Simulation summary

compound, symmetry, case, theory, ionisation energy [eV], measured
aluminium arsenide, -, "(110) thin film, about 8 Å thick, with Sb for the outermost As", HSE06, 5.19, -
ordered InSe0.5S0.5, P-3m1, "nanosheet, 2 layers", PBEsol+D3, 5.98, -
zinc telluride(1 1 0), -, 4.4 Å film, PBE+D3, 5.36, ionisation energy 5.75 eV ((110) face)
LiAgF4, P21/c, "(001) surface, 4.0 Å film", rev-vdW-DF2, 8.71, -